First-principles data

## hcp Rh (P63/mmc)
DFT-r2SCAN results
remark: doubtful
volume: 14 Å³ per atom
expt.: Rh (Fm-3m): volume = 13.75 Å³/atom (diffraction)

## orthorhombic CaHf3O9Pb2 (Cmmm), pressure: 1.5 GPa
PET-OMat-S (machine-learned potential) results
volume: 14 Å³ per atom

## monoclinic ordered Zr0.8Ti0.2N (C2/m)
DFT-PBEsol results
volume: 13 Å³ per atom

## cubic HfMo2 (Fd-3m)
PET-OMat-S (machine-learned potential) results
volume: 18 Å³ per atom
expt.: volume = 17.97 Å³/atom (diffraction)

## K4BeAsP (R3m)
DFT-HSE06 results
volume: 33 Å³ per atom

## hexagonal Cl3CsV (P63/mmc)
DFT-PBEsol results
volume: 26 Å³ per atom
expt.: volume = 26.79 Å³/atom (diffraction)

## orthorhombic ordered W0.6Mo0.4 (Fmmm), -1.5% strain applied along the [001] axis
SevenNet-l3i5 (machine-learned potential) results
volume: 16 Å³ per atom

## tetragonal Ga5Mn2 (P4/mbm), biaxial ε∥ = -1.5%, (001) plane
PET-OMat-S (machine-learned potential) results
volume: 15 Å³ per atom
expt.: unstrained Ga5Mn2 (P4/mbm): volume = 15.19 Å³/atom (293 K, diffraction)

## rhombohedral CuF6Rb (R-3)
r2SCAN+rVV10 results
volume: 14 Å³ per atom

## tetragonal ordered Cd0.25Mg0.75S (I-42m)
PET-MAD-S 1.6+D3(BJ) (machine-learned potential) results
volume: 23 Å³ per atom

## cubic AlSnV6 (Pm-3)
DFT-HSE06 results
volume: 14 Å³ per atom

## orthorhombic CdPbRb2 (Cmcm)
SevenNet-l3i5 (machine-learned potential) results
volume: 44 Å³ per atom

## rhombohedral La4Tl3 (R-3)
DFT-HSE06 results
volume: 32 Å³ per atom

## orthorhombic C6HfTa6V2 (Immm), biaxial ε∥ = -3.6%, (010) plane
DFT-r2SCAN results
volume: 12 Å³ per atom

## tetragonal AuC2Cs (P42/mmc)
TM results
volume: 28 Å³ per atom

## TiSnPtTe6 (Cm)
rev-vdW-DF2 results
volume: 28 Å³ per atom

## cubic CrIr3 (Pm-3m)
BEEF-vdW results
volume: 14 Å³ per atom

## orthorhombic Ir5Ta3Ti3W (Cmm2), pressure: 2.5 GPa
DFT-r2SCAN results
volume: 15 Å³ per atom

## rhombohedral ordered In0.5Ga0.5As0.25Sb0.75 (R-3m), -2.25% strain applied along the [0001] axis
PET-OMAD-S (machine-learned potential) results
volume: 24 Å³ per atom

## C14H14Cl2N2OZn (P-1), at 1 GPa
HSE06+D3(BJ) results
remark: doubtful: the cell isn't fully relaxed
volume: 10 Å³ per atom
expt.: C14H14Cl2N2OZn (P-1) at ambient pressure: volume = 11.29 Å³/atom (293 K, diffraction)

## rhombohedral S7SeSn3Ti (R3m), -1% strain applied along the [0001] axis
DFT-r2SCAN results
volume: 23 Å³ per atom

## hexagonal Te2Zr (P63/mmc)
r2SCAN+D3(BJ) results
volume: 31 Å³ per atom

## trigonal Al2LaMgPt2 (P-3m1)
DFT-r2SCAN results
volume: 20 Å³ per atom

## orthorhombic ordered Si0.75Ge0.25C (Amm2), pressure: 3 GPa
vdW-DF3-opt2 results
volume: 11 Å³ per atom

## hexagonal CuTe2Ti6 (P-62m)
DFT-PBEsol results
volume: 17 Å³ per atom

## cubic AlRh7 (Fm-3m)
AM05 results
volume: 13 Å³ per atom

## tetragonal Ge2Ni2PdRh (P4mm)
DFT-r2SCAN results
volume: 13 Å³ per atom

## FeCo3Si2 (C2/m), at 10 GPa
DFT-PBEsol results
volume: 10 Å³ per atom

## hexagonal Mn2NSb (P-6m2)
DFT-r2SCAN results
remark: not the ground state
volume: 15 Å³ per atom

## Ti5Co2 (C2/c), +2% uniaxial strain along [010]
DFT-r2SCAN results
volume: 15 Å³ per atom

## Y2VAsO8 (I-4)
DFT-r2SCAN results
volume: 12 Å³ per atom

## trigonal ordered Hf0.75Zr0.25Sb0.5As0.5 (P3m1)
DFT-PBEsol results
volume: 21 Å³ per atom